{"compound": "LaRuVSi2", "space_group": "I-4m2", "method": "r2SCAN", "bulk modulus [GPa]": 113}
{"compound": "Ti3NbC3", "space_group": "Cmcm", "method": "PBEsol", "bulk modulus [GPa]": 232}
{"compound": "ZrTi6Sn4", "space_group": "R-3m", "method": "PET-MAD-S 1.6 (machine-learned potential)", "bulk modulus [GPa]": 108}
{"compound": "NaSe", "space_group": "Cmce", "method": "LDA", "remark": "doubtful: it relaxed to a cell whose proportions differ from the given one's by over 8%", "bulk modulus [GPa]": 31}
{"compound": "CsLuTe2", "space_group": "P63/mmc", "method": "CAM-B3LYP+SOC", "bulk modulus [GPa]": 29}
{"compound": "Ca4BiS2Cl", "space_group": "I4/mmm", "method": "PBEsol", "bulk modulus [GPa]": 46}
{"compound": "NbCu7", "space_group": "Fm-3m", "method": "HISS", "remark": "doubtful", "bulk modulus [GPa]": 122}
{"compound": "AuZnAs", "space_group": "P63mc", "method": "PBEsol", "bulk modulus [GPa]": 77}
{"compound": "Au2CuAlTe4", "space_group": "P1", "method": "PET-OMat-S (machine-learned potential)", "bulk modulus [GPa]": 52}
{"compound": "FeRh2Al", "space_group": "P4/mmm", "method": "PBEsol", "bulk modulus [GPa]": 218}
{"compound": "BaHfTa2O8", "space_group": "P-3m1", "method": "CHGNet 0.3.0 (machine-learned potential)", "bulk modulus [GPa]": 48}
{"compound": "NbRuCoAl9", "space_group": "R3", "method": "PET-OMat-S (machine-learned potential)", "bulk modulus [GPa]": 116}
{"compound": "WCu2Zn", "space_group": "P4/mmm", "method": "HSE06", "bulk modulus [GPa]": 166}
{"compound": "Li2CuAsS4", "space_group": "Pc", "method": "PET-MAD-S 1.6 (machine-learned potential)", "bulk modulus [GPa]": 43}
{"compound": "Ge3Si7", "space_group": "Cm", "method": "PET-OMat-S (machine-learned potential)", "bulk modulus [GPa]": 77}
{"compound": "C4H14Br2CoN2O6", "space_group": "P21/c", "method": "PET-OMat-S (machine-learned potential)", "bulk modulus [GPa]": 17}
{"compound": "SrLi4Ge3", "space_group": "P4/mmm", "method": "r2SCAN", "bulk modulus [GPa]": 31}
{"compound": "Be4FeSi", "space_group": "F-43m", "method": "BEEF-vdW", "bulk modulus [GPa]": 175}
{"compound": "Ga2TaPO8", "space_group": "Cmmm", "system": "at 6 GPa", "method": "PBEsol", "bulk modulus [GPa]": 254}
{"compound": "LiNbOsSn", "space_group": "F-43m", "method": "PBEsol", "bulk modulus [GPa]": 181}
{"compound": "Ta4Nb5", "space_group": "P-3m1", "method": "r2SCAN", "bulk modulus [GPa]": 189}
{"compound": "PtZr2S3Se3", "space_group": "R3", "method": "MACE-MPA-0+D3(BJ) (machine-learned potential)", "bulk modulus [GPa]": 36}
{"compound": "Au2Cu7Sn3", "space_group": "P3m1", "method": "SevenNet-0 (machine-learned potential)", "bulk modulus [GPa]": 89}
{"compound": "YPd", "space_group": "Cmcm", "system": "on the lattice of YCu", "method": "MACE-MPA-0 (machine-learned potential)", "bulk modulus [GPa]": 94}
{"compound": "LuZnSbO", "space_group": "P4/nmm", "method": "MACE-MPA-0 (machine-learned potential)", "remark": "doubtful: it relaxed to a cell whose proportions differ from the given one's by over 8%", "bulk modulus [GPa]": 87}
{"compound": "B1 HfN", "method": "MACE-MPA-0 (machine-learned potential)", "bulk modulus [GPa]": 283, "expt.": "bulk modulus 306 GPa (rock salt, from single-crystal elastic constants)"}
{"compound": "SrPb3Po4", "space_group": "Pm-3m", "method": "vdW-DF-C09", "bulk modulus [GPa]": 40}
{"compound": "NaCl-type NaH", "method": "PET-OMat-S (machine-learned potential)", "bulk modulus [GPa]": 27, "expt.": "bulk modulus 19.4 GPa (powder, high-pressure X-ray diffraction)"}
{"compound": "ZrHfSnTe6", "space_group": "P3m1", "method": "rev-vdW-DF2", "bulk modulus [GPa]": 27}
{"compound": "Ag7Cu", "space_group": "Fmmm", "method": "GFN1-xTB (tight binding)", "bulk modulus [GPa]": 109}
{"compound": "Ti5W4Al", "space_group": "P4/mmm", "method": "EAM (force field)", "bulk modulus [GPa]": 178}
{"compound": "Al4BP5", "space_group": "I-4m2", "method": "MACE-MPA-0 (machine-learned potential)", "bulk modulus [GPa]": 98}